First-principles data

At the r²SCAN level, Sr2SnO4 [P42/ncm] (+3.6% biaxial strain in the (001) plane) shows an average volume per atom of 16 Å^3/atom. According to MACE-MPA-0 (machine-learned potential), Np2Pt2Tl [P4/mbm] (remark: not the ground state) has an average volume per atom of 23 Å^3/atom. At the r2SCAN+rVV10 level, Ir2GaHf [Fm-3m] shows an average volume per atom of 16 Å^3/atom. At the r2SCAN+rVV10 level, Pt2ZrNbS8 [C2/m] shows an average volume per atom of 20 Å^3/atom. At the PBEsol+D3(BJ) level, CuAlSe2 (copper aluminium diselenide) [R3m] shows an average volume per atom of 21 Å^3/atom. Experiment gives CuAlSe2 (I-42d) a volume of 21.54 Å³/atom (diffraction). According to r2SCAN-L, Nb3Al (triniobium aluminide) [P4/mmm] has an average volume per atom of 17 Å^3/atom. At the PET-OMAD-S (machine-learned potential) level, AlBaGeH [P3m1] (+0.5% uniaxial strain along [0001]) shows an average volume per atom of 21 Å^3/atom. As measured, unstrained AlBaGeH (P3m1) has a volume of 21.32 Å³/atom (300 K, diffraction). According to rev-vdW-DF2, ordered Ga0.5Sc0.5N [P-3m1] has an average volume per atom of 12 Å^3/atom. At the MS-B86bl level, Hg2PoTe [P4/mmm] shows an average volume per atom of 29 Å^3/atom. At the r2SCAN+rVV10 level, Ge8SiC7 [P3m1] (+1.6% biaxial strain in the (0001) plane) shows an average volume per atom of 14 Å^3/atom. According to MS1, PdYMg [P-62m] has an average volume per atom of 22 Å^3/atom. At the r²SCAN level, NbAuN2 [R-3m] shows an average volume per atom of 13 Å^3/atom. According to optPBE-vdW, In2CoCa [Cmcm] has an average volume per atom of 22 Å^3/atom. At the HSE06 level, HfNF [R-3m] shows an average volume per atom of 12 Å^3/atom. According to GGA-PBEsol, ZrLiCsF6 [P312] (-1.5% biaxial strain in the (0001) plane) has an average volume per atom of 18 Å^3/atom. According to GGA-PBEsol, V3SnO8 [P2] (+2.25% biaxial strain in the (100) plane) has an average volume per atom of 10 Å^3/atom. According to r2SCAN+D3(BJ), C6H14Cl4CoAs2 [P2_1/c] has an average volume per atom of 12 Å^3/atom. According to r²SCAN, ordered Ba0.5Sr0.5ZrAs2O8 [C2/m] has an average volume per atom of 16 Å^3/atom. According to r²SCAN, Al6NiTi [C2/m] (at 5 GPa) has an average volume per atom of 14 Å^3/atom. According to PET-MAD-S 1.6 (machine-learned potential), galena (lead sulphide) (-0.5% biaxial strain in the (110) plane) has an average volume per atom of 27 Å^3/atom. In the lab, unstrained PbS (Fm-3m) shows a volume of 26.15 Å³/atom (diffraction). According to revTPSS, Pd5YTe [P4/mmm] has an average volume per atom of 18 Å^3/atom. At the PET-OMAD-S (machine-learned potential) level, Ga2AlN3 [Cmc2_1] (-4.5% uniaxial strain along [001]) shows an average volume per atom of 11 Å^3/atom. According to MACE-MPA-0 (machine-learned potential), RuIrNi2Al4 [Pmm2] has an average volume per atom of 13 Å^3/atom. According to r2SCAN+D3(BJ)-ATM, C28H22O2S4 [P2_1/c] has an average volume per atom of 11 Å^3/atom. In the lab, it shows a volume of 10.96 Å³/atom (173 K, diffraction).